Simulation summary

Task: estimate the PBEsol result for ordered LiTa0.5Nb0.5O3 (space group R3) (ε_biax = +1% in the (0001) plane).
Answer: hole effective mass (harmonic mean over directions) 2.101 m_0, E_strain 1.139 meV/atom and mean in-plane stress (negative in compression) 2.196 GPa

Q: What does MACE-MPA-0 (machine-learned potential) give for Sc3YAl2N6 (space group Pmm2)?
A: The formation energy from the elements is -1.53 eV/atom.

Q: What does MACE-MPA-0 (machine-learned potential) give for HfTi2N3 (space group P-3m1) (+0.8% biaxial strain in the (11-20) plane)?
A: The volume is 10.4 A^3/atom.

Q: What does PBEsol give for DyFePd4 (space group P-6m2) (on the lattice of DyFeNi4) (remark: doubtful)?
A: The electronic DOS in a window of about ±0.2 eV centered on the Fermi energy is 1.486 states/eV per atom.

Task: estimate the rev-vdW-DF2 result for Sr2TiSnO6 (space group P4/mmm) (ordered, space group P4/mmm, 33% unlike pairs).
Answer: computed E_gap 1.94 eV

Task: estimate the PBEsol result for CsO (space group P-62m).
Answer: lowest optical phonon frequency at Γ (imaginary shown as negative) 41.06 cm⁻¹, average ε∞ 3.412 and static refractive index n(0) averaged over directions 1.847

Q: What does PBE give for BaPbAl4Te8 (space group P422) (ε_biax = -1.5% in the (001) plane)?
A: The volume is 33.7 A^3/atom.

Task: estimate the PET-OMat-S (machine-learned potential) result for SnTe2 (space group Fd-3m) (remark: without LO-TO splitting).
Answer: highest Γ-point phonon frequency 153 cm⁻¹

Q: What does GFN1-xTB (tight binding) give for Ga3PAs2 (space group Imm2) (remark: without LO-TO splitting)?
A: The highest Γ-point phonon frequency is 308 cm⁻¹.

Q: What does HSE06@PBE give for CdInAlO4 (space group Imma)?
A: The computed smallest direct gap is 2.860 eV.

Task: estimate the PBE result for alpha′-FeCo.
Answer: lattice constant a 2.843 Å, ρ_calc 8.297 g cm⁻³ and mean distance to the closest neighbouring atom 2.462 Å
In the lab, FeCo (Pm-3m) shows a = 2.857 Å (CsCl type) and a density of 8.2 g/cm³ (wairauite).

Q: What does SevenNet-l3i5 (machine-learned potential) give for Fe2Co3Ag3 (space group P4mm)?
A: The formation energy from the elements is 0.17 eV/atom.

Task: estimate the r²SCAN result for ordered GaP0.75Sb0.25 (space group Amm2).
Answer: volume 22.2 A^3/atom

Q: What does WC give for La2CdPb (space group Amm2)?
A: The ⟨vF⟩ is 1.813 10⁵ m/s.

Q: What does revTPSS give for YBi2O4Cl (space group P4/mmm) (uniaxial strain ∥ [001]: +1.5%)?
A: The hole effective mass (harmonic mean over directions) is 0.948 m_0, the E_strain is 0.751 meV/atom and the uniaxial stress (+ tensile, − compressive) is 1.165 GPa.

Task: estimate the SevenNet-l3i5 (machine-learned potential) result for ε-Cu3Sn (space group Pmmn) (ε_biax = +2.4% in the (001) plane).
Answer: volume 14.6 A^3/atom
Measurements on unstrained Cu3Sn (Pmmn) find a volume of 14.05 Å³/atom (diffraction).

Task: estimate the PET-OMat-S (machine-learned potential) result for LuAu3Al7 (space group R-3c) (uniaxial strain ∥ [11-20]: +0.5%).
Answer: volume 18.0 A^3/atom
Experiment gives unstrained LuAu3Al7 (R-3c) a volume of 17.52 Å³/atom (diffraction).

Task: estimate the HSE06 result for ZnSO4 (zinc(II) sulfate) (space group F-43m).
Answer: computed E_gap 6.47 eV

Task: estimate the PBE result for B2 AuZn (space group Pm-3m).
Answer: volume 16.2 A^3/atom
In experiments on it, the volume is 15.58 Å³/atom (diffraction).

Task: estimate the PBE result for InGaO3 (space group R-3) (uniaxial strain ∥ [1-100]: -1.6%) (remark: doubtful).
Answer: average Poisson strain 0.582 %

Task: estimate the r²SCAN result for a two-dimensional (2D) nanosheet of ordered ZrS1.5Se0.5 (remark: doubtful).
Answer: ionization potential 6.37 eV

Task: estimate the MACE-MPA-0 (machine-learned potential) result for Mg2TiGeO6 (space group R3) (+1.6% biaxial strain in the (0001) plane).
Answer: E_strain 6.405 meV/atom and mean in-plane stress (negative in compression) 6.107 GPa

Task: estimate the PBE result for YHF (space group F-43m) (at 8 GPa).
Answer: volume 12.2 A^3/atom

Task: estimate the LDA result for Cu3Au-type TaIr3.
Answer: electronic DOS in a window of about ±0.2 eV centered on the Fermi energy 0.356 states/eV per atom and ⟨vF⟩ 6.342 10⁵ m/s

Q: What does HSE06 give for Sr2PbSnO6 (space group I4/m) (at 6 GPa)?
A: The computed E_gap is 2.31 eV.

Q: What does PBEsol give for LaYB6C6 (space group R3m) (ε_biax = +2% in the (0001) plane)?
A: The lattice constant a is 6.256 Å, the lattice constant c is 12.20 Å, the ρ_calc is 4.393 g cm⁻³, the mean distance to the closest neighbouring atom is 1.673 Å, the smallest first-neighbour distance of carbon is 1.516 Å and the first-shell C bond distance (max.) is 1.609 Å.

Q: What does r²SCAN give for PdSi (palladium monosilicide) (space group Pm-3m)?
A: The computed E_gap is 0.00 eV.
Experiment gives PdSi (B31, Pnma) a band gap of 0 eV (a metal, no gap).

Task: estimate the PBE result for ordered GeS0.5Se0.5 (space group R-3m) (at 2 GPa).
Answer: computed E_gap 0.00 eV
When GeS0.5Se0.5 (alloy, Pnma) at ambient pressure is measured, the band gap is 1.28 eV (optical absorption).

Q: What does PBEsol give for HfSnSe4 (space group Imma)?
A: The formation energy from the elements is -0.78 eV/atom.

Q: What does PBEsol give for Sc5YN6 (space group C2/m) (uniaxial strain ∥ [100]: +3%)?
A: The lattice constant a is 14.41 Å, the b is 3.190 Å, the lattice constant c is 6.397 Å, the ρ_calc is 4.623 g cm⁻³, the mean distance to the closest neighbouring atom is 2.234 Å and the smallest first-neighbour distance of yttrium is 2.318 Å.

Task: estimate the PBE result for Na2TaNbO6 (space group R3) (+1% uniaxial strain along [0001]).
Answer: computed smallest direct gap 2.758 eV

Task: estimate the MACE-MPA-0+D3(BJ) (machine-learned potential) result for cotunnite hafnium(IV) oxide (space group Pnma) (ε_biax = +2% in the (010) plane).
Answer: E_strain 11.60 meV/atom and mean in-plane stress (negative in compression) 9.053 GPa